Simulation summary

crystal	space group	system	functional	remark	result	experiment
As2 Ga1 In1	P4̄m2, no. 115	fixed InGaSb₂ cell	r2SCAN meta-GGA	-	⟨d_NN⟩ 2.721 Å; average of the 4 shortest interatomic distances from the As site 2.751 Å	-
Ag1 Al4	I4/mmm, no. 139	-	PBE+D4	-	DOS within ~0.2 eV of E_F 0.322 states/eV per atom	-
WO3	Pm-3m	+1.5% uniaxial strain along [111]	DFT (PBE)	-	a 3.828 Å; mass density 6.864 g/cm³; ⟨d_NN⟩ 1.914 Å; smallest first-neighbour distance of oxygen 1.914 Å; largest O–ligand distance in the first coordination shell 1.914 Å; mean transverse strain ε_trans -0.543 %	unstrained WO3 (P21/c): density = 7.16 g/cm³ (crystalline, approximate); unstrained WO3 (Pm-3m): a = 3.772 Å (powder)
MnPd2	Pnma	+0.5% uniaxial strain along [001]	CHGNet 0.3.0 (machine-learned potential)	doubtful: it relaxed to a cell whose proportions differ from the given one's by over 8%	elastic strain energy 0.058 meV atom⁻¹; uniaxial stress (tension positive) 0.204 GPa	-
Cr1 In1 O3	Pna2₁, no. 33	antiferromagnetic order between adjacent (001) planes	DFT (PBE)	-	mass density 6.582 g/cm³; ⟨d_NN⟩ 2.023 Å	-
MgZnO2	P-4m2	+2.4% biaxial strain in the (100) plane	DFT-LDA	doubtful	minimum optical phonon frequency ω_min at the Γ point (imaginary modes negative) 185.1 cm^-1	-
CZTSe	I4̄2m, no. 121	biaxial ε_∥ = +1.6%, (001) plane	DFT (PBEsol)	-	a 5.756 Å; lattice parameter c 11.09 Å; mass density 5.666 g/cm³; ⟨d_NN⟩ 2.431 Å; smallest first-neighbour distance of selenium 2.396 Å; largest Se–ligand distance in the first coordination shell 2.600 Å	unstrained Cu2ZnSnSe4 (stannite, I-42m): a = 5.684, c = 11.353 Å (XRD), density = 5.67 g/cm³ (298 K)
Ba1 Ca1 O6 Ti2	P4/mmm, no. 123	-	DFT (PBEsol)	-	a 3.908 Å; lattice parameter c 7.800 Å; mass density 5.144 g/cm³; ⟨d_NN⟩ 2.096 Å; smallest first-neighbour distance of titanium 1.891 Å; largest Ti–ligand distance in the first coordination shell 2.009 Å	-